Simulation summary

AM05 run on ScP2S4I in #123, at 6 gigapascals finished: volume = 21.9 Å³/atom
PBEsol run on ZnMgO2 in #65 finished: volume = 12.4 Å³/atom
CHGNet 0.3.0 (machine-learned potential) run on W2Ti in #69 finished: volume = 16.2 Å³/atom
PBE run on FeB-type HfSi in Pnma finished: volume = 17.2 Å³/atom; vs measured: volume 16.97 Å³/atom (diffraction)
rev-vdW-DF2 run on tetragonal yttrium dicarbide in #139 finished: volume = 13.7 Å³/atom; vs measured: volume 13.95 Å³/atom (diffraction)
PBE+D3 run on Bi2Si3O9 in P63/m finished: volume = 14.2 Å³/atom
PBEsol run on CuGaS2 in Ama2 finished: volume = 18.4 Å³/atom; vs measured: CuGaS2 (I-42d): volume 18.75 Å³/atom (diffraction)
PET-OMat-S (machine-learned potential) run on Bi2RuFeO6 in R3 finished: volume = 13.2 Å³/atom
rev-vdW-DF2 run on Co2PCl in #160, at 1 gigapascals finished: volume = 16.1 Å³/atom
PET-MAD-S 1.6 (machine-learned potential) run on SnGeSi4 in #156 finished: volume = 22.8 Å³/atom
SevenNet-l3i5 (machine-learned potential) run on CrVNd2O6 in #123 finished: volume = 12.0 Å³/atom
PBEsol run on B2 AlSc finished: volume = 18.7 Å³/atom
WC run on B1 scandium nitride finished: volume = 11.2 Å³/atom; vs measured: volume 11.46 Å³/atom (diffraction)
PBE run on IrAl5Cu in P-6m2 (remark: doubtful: the k-mesh, or the interpolation on it, may be too coarse) finished: volume = 15.3 Å³/atom
rigid-ion Morse (force field) run on titanium dioxide-B, (001) in-plane biaxial strain of -1.5% (remark: doubtful: it relaxed to a cell whose proportions differ from the given one's by over 8%) finished: volume = 12.1 Å³/atom; vs measured: unstrained TiO2 (P42/mnm): volume 10.41 Å³/atom (diffraction)
SevenNet-0 (machine-learned potential) run on InCu2ScO4 in #10 finished: volume = 13.7 Å³/atom